Computed values

Compound & Space group & Case & Method & Remark & Result & experimental value \\
\hline
La2AgCu & Pmn21 & - & r2SCAN & - & a 4.801 Å; unit-cell edge length b 7.731 Å; unit cell dimension c 5.779 Å; theoretical density 6.954 g/cm3; avg. NN distance r_NN 2.931 Å; minimum interatomic distance 2.804 Å & - \\
rhombohedral CsCdN3O6 & R3, no. 146 & sulfur at the nitrogen position (S_{N}), 8.33% S & HSE06 & - & a 7.877 Å; unit cell dimension c 9.526 Å; average distance from the impurity site to the 2 nearest atoms 1.495 Å; lattice volume change on a per-atom basis 2.313 % & - \\
orthorhombic gallium(II) sulfide (GaS) & Pnnm, no. 58 & iodine at the sulfur position (I_{S}), 1 in 16 & r2SCAN & - & a 5.792 Å; unit-cell edge length b 9.058 Å; unit cell dimension c 3.664 Å; average distance from the impurity site to the 3 nearest atoms 2.763 Å; lattice volume change on a per-atom basis 5.253 % & - \\
TiSi & Cmmm & - & r2SCAN & doubtful: a label or description may not fit the structure that was computed & a 3.651 Å; unit-cell edge length b 4.144 Å; unit cell dimension c 3.808 Å; theoretical density 4.378 g/cm3; avg. NN distance r_NN 2.638 Å; minimum interatomic distance 2.638 Å & TiSi (orthorhombic, Pnma): density 4.32 g/cm³ (theoretical density) \\
orthorhombic rubidium metaarsenite (RbAsO2) & Pbcm, no. 57 & - & r2SCAN & - & a 7.418 Å; unit-cell edge length b 7.802 Å; unit cell dimension c 5.490 Å & a = 7.297, b = 7.752, c = 5.411 Å (crystal structure determination, on the paper's own axes) \\
rhombohedral Ti5Al2CN2 & R-3m, no. 166 & - & r2SCAN & - & a 3.016 Å; unit cell dimension c 48.16 Å & - \\
Mg15CuPb8 & F-43m & - & PBEsol & - & a 13.57 Å & - \\
triclinic Si2Te2I & P-1, no. 2 & - & rVV10 & - & a 6.954 Å; unit-cell edge length b 7.463 Å; unit cell dimension c 7.840 Å & - \\
YOs3B2 & P6/mmm & - & r2SCAN & - & a 5.524 Å; unit cell dimension c 3.024 Å & - \\
cubic Ti6ZnGa & Pm-3, no. 200 & germanium at the gallium position (Ge_{Ga}), 1 in 4 & r2SCAN & - & a 5.041 Å; average distance from the impurity site to the 12 nearest atoms 2.816 Å; lattice volume change on a per-atom basis -0.111 % & - \\
VPt3 & Pm-3m & Mn substituting for Pt, 1 in 24 & r2SCAN & doubtful: the run may have ended in a false, metastable or unconverged electronic or spin state & a 3.901 Å; average distance from the impurity site to the 12 nearest atoms 2.753 Å; lattice volume change on a per-atom basis 0.153 % & - \\
BeTe & P42/mnm & I substituting for Te, 1 in 16 & r2SCAN & - & a 6.900 Å; unit cell dimension c 4.014 Å; average distance from the impurity site to the 4 nearest atoms 2.651 Å; lattice volume change on a per-atom basis 0.541 % & - \\
monoclinic KCNSe & P21/c, no. 14 & cesium at the potassium position (Cs_{K}), 1 in 8 & HSE06 & - & a 4.691 Å; unit-cell edge length b 7.881 Å; unit cell dimension c 12.16 Å; average distance from the impurity site to the 3 nearest atoms 3.258 Å; lattice volume change on a per-atom basis 2.558 % & - \\
orthorhombic Ta4NbWP6 & Imm2, no. 44 & - & r2SCAN & - & a 3.302 Å; unit-cell edge length b 6.577 Å; unit cell dimension c 17.20 Å & - \\
rhombohedral nickel selenide (NiSe) & R-3m, no. 166 & - & r2SCAN+D3(BJ) & - & a 3.666 Å; unit cell dimension c 18.14 Å; theoretical density 6.496 g/cm3; avg. NN distance r_NN 2.299 Å; average spacing between adjacent layers 6.047 Å & NiSe (mäkinenite (γ), R3m): density 7.22 g/cm³ (calculated from X-ray cell) \\
monoclinic Pt2Te3 & C2/m, no. 12 & - & r2SCAN & - & a 6.965 Å; unit-cell edge length b 4.022 Å; unit cell dimension c 17.90 Å & - \\
trigonal Zr2S3 & P-31c, no. 163 & titanium at the zirconium position (Ti_{Zr}) (site 2 of 3), 1 in 16 & r2SCAN & - & a 6.264 Å; unit cell dimension c 12.26 Å; average distance from the impurity site to the 6 nearest atoms 2.494 Å; lattice volume change on a per-atom basis -1.247 % & - \\
tetragonal MgNiN & P42/mmc, no. 131 & manganese at the magnesium position (Mn_{Mg}), 1 in 8 & PBEsol & - & a 3.459 Å; unit cell dimension c 5.760 Å; average distance from the impurity site to the 4 nearest atoms 1.965 Å; lattice volume change on a per-atom basis -2.676 % & - \\
tetragonal LaAu2Ge2 & I4/mmm, no. 139 & silver at the gold position (Ag_{Au}), 1 in 10 & r2SCAN & - & a 4.454 Å; unit cell dimension c 10.54 Å; average distance from the impurity site to the 4 nearest atoms 2.663 Å; lattice volume change on a per-atom basis -0.055 % & - \\
Ca2Pt3Sn & R-3m & - & r2SCAN & - & a 5.660 Å; unit cell dimension c 12.92 Å & - \\
rutile-type silica & - & hydrogen at the oxygen position (H_{O}), 25% H & r2SCAN & doubtful & a 4.421 Å & - \\
orthorhombic Cs4Au2AsSb & Amm2, no. 38 & germanium at the antimony position (Ge_{Sb}), 1 in 4 & r2SCAN & - & a 7.040 Å; unit-cell edge length b 11.35 Å; unit cell dimension c 7.876 Å; average distance from the impurity site to the 2 nearest atoms 2.492 Å; lattice volume change on a per-atom basis -1.058 % & - \\
monoclinic Mg2Ge3O8 & C2/m, no. 12 & - & HSE06 & - & a 9.907 Å; unit-cell edge length b 5.686 Å; unit cell dimension c 4.880 Å; theoretical density 4.887 g/cm3; avg. NN distance r_NN 1.887 Å; conventional unit-cell parameter β 102.8 degrees & - \\
tetragonal PbTe2 & I4/mcm, no. 140 & bromine at the tellurium position (Br_{Te}), 1 in 16 & r2SCAN & - & a 7.074 Å; unit cell dimension c 8.162 Å; average distance from the dopant site to its nearest neighbor 3.276 Å; lattice volume change on a per-atom basis 0.629 % & - \\
rhombohedral Ti2Nb4Co7 & R3m, no. 160 & - & r2SCAN & - & a 4.840 Å; unit cell dimension c 26.15 Å & - \\
high-temperature barium germanate & - & - & r2SCAN & - & a 4.625 Å; unit-cell edge length b 5.735 Å; unit cell dimension c 12.88 Å; theoretical density 5.018 g/cm3; avg. NN distance r_NN 1.923 Å; minimum interatomic distance 1.720 Å & BaGeO3 (hexagonal): density 4.73 g/cm³ \\
orthorhombic MgZn2S2Te & Imm2, no. 44 & calcium at the magnesium position (Ca_{Mg}), 1 in 5 & r2SCAN & - & a 4.036 Å; unit-cell edge length b 4.131 Å; unit cell dimension c 17.26 Å; average distance from the impurity site to the 4 nearest atoms 2.809 Å; lattice volume change on a per-atom basis 1.849 % & - \\
orthorhombic Pd4Ni2Ge2Si & Amm2, no. 38 & zinc at the palladium position (Zn_{Pd}) (site 1 of 3), 1 in 16 & r2SCAN & - & a 3.503 Å; unit-cell edge length b 10.97 Å; unit cell dimension c 6.386 Å; average distance from the impurity site to the 11 nearest atoms 2.698 Å; lattice volume change on a per-atom basis 0.097 % & - \\
tetragonal V5Ru2Fe & I4/mmm, no. 139 & - & r2SCAN & - & a 4.153 Å; unit cell dimension c 11.81 Å; theoretical density 8.361 g/cm3; avg. NN distance r_NN 2.526 Å; minimum interatomic distance 2.512 Å & - \\
hexagonal Pt2Pd7 & P-62m, no. 189 & - & r2SCAN & - & a 7.652 Å; unit cell dimension c 2.695 Å; theoretical density 13.79 g/cm3; avg. NN distance r_NN 2.670 Å; minimum interatomic distance 2.650 Å & - \\
ZrTa2C3 & I4/mmm & - & r2SCAN & - & a 3.214 Å; unit cell dimension c 13.60 Å; theoretical density 11.56 g/cm3; avg. NN distance r_NN 2.238 Å; minimum interatomic distance 2.222 Å & - \\
trigonal Hg3Zn5S5Se3 & P3m1, no. 156 & iodine at the selenium position (I_{Se}) (next to 4 Hg), 1 in 9 & r2SCAN & - & a 3.984 Å; unit cell dimension c 27.16 Å; average distance from the impurity site to the 4 nearest atoms 3.087 Å; lattice volume change on a per-atom basis 1.545 % & - \\